Simulation summary

Mg3CoO6 (space group R-3) by PET-OMat-S (machine-learned potential) (remark: without LO-TO splitting) => top optical phonon 615 cm⁻¹
MoO12W3 (space group I4mm), at 9 GPa by MS2 (remark: doubtful) => hole mass (harmonic mean over directions) 1.580 m_e
Te (space group R-3), at 0.5 GPa by HSE => calculated band gap 1.23 eV [expt.: Te (hexagonal) at ambient pressure: band gap = 0.32 eV (300 K, direct)]
AlFe3 (space group I4/mmm), -3% biaxial strain in the (001) plane by GGA-PBEsol => lattice constant a 3.868 Å, lattice constant c 12.14 Å, density 7.110 g/cm³, mean distance to the nearest neighbour 2.455 Å, shortest distance from Al to its first shell of neighbours 2.453 Å, longest distance from Al to its first shell of neighbours 2.465 Å [expt.: unstrained AlFe3 (DO3, Fm-3m): density = 6720 kg/m³, or 6.72 g/cm³ (nominal AlFe3, alloy listed with about 2.5 wt% Cr and 1 wt% Nb)]
Fe2RuV (space group P4/mmm) by r2SCAN+SOC (remark: doubtful) => net moment 0.99 μB per atom
C2H12B2N2 (space group P2_1/c), at 4 GPa by rVV10 => volume 6.2 Å³ per atom [expt.: C2H12B2N2 (P21/c) at ambient pressure: volume = 7.55 Å³/atom (100 K, diffraction)]
Ba2HfNbO6 (space group Fm-3m), +1% biaxial strain in the (111) plane by GGA-PBEsol => density of states within about 0.2 eV of the Fermi level 0.222 states/eV per atom, energy relative to the unstrained cell 2.470 meV/atom, mean in-plane stress, positive in tension 3.009 GPa
Pt3Ru (space group P4/nmm), at 10 GPa by GGA-PBEsol => volume 14.1 Å³ per atom
Cd5Ni2Zr (space group I4/mmm) by MACE-MPA-0 (machine-learned potential) => volume 18.6 Å³ per atom
C6H8O4 (space group P1), +2.4% biaxial strain in the (010) plane by SCAN+rVV10 => calculated smallest direct gap 3.839 eV
HfU2 (space group P6/mmm) by LAK => energy of formation 0.09 eV per atom
AlIr2Sc2 (space group Immm) by HSE => energy of formation -1.11 eV per atom
AgAu3Cu3In (space group P-6m2), at 9 GPa by r²SCAN => lattice constant a 5.618 Å, lattice constant c 4.402 Å, density 13.86 g/cm³, mean distance to the nearest neighbour 2.728 Å, shortest distance from Au to its first shell of neighbours 2.723 Å, longest distance from Au to its first shell of neighbours 2.884 Å
ScI3 (space group P63/m), started as P63/m by SCAN+rVV10 => calculated smallest direct gap 2.044 eV
ScTiFe2 (space group P4/mmm) by PET-OMat-S (machine-learned potential) => bulk modulus 139 GPa
A-type O3Y2 by HSE => calculated band gap 5.77 eV [expt.: O3Y2 (Ia-3): band gap = 5.6 eV (approximate)]